formula & space group & system & functional & result & expt. \\
\hline
BaZnGe & P63/mmc & +0.8% biaxial strain in the (0001) plane & DFT (r2SCAN) & volume 28 Å³ per atom & unstrained BaZnGe (P63/mmc): volume = 27.68 Å³/atom (diffraction) \\
La1 O8 Sc1 Ta2 & C2 & -3% equibiaxial strain in (100) & RS-DDH & calculated band gap E$_{g}$ 5.8 eV & - \\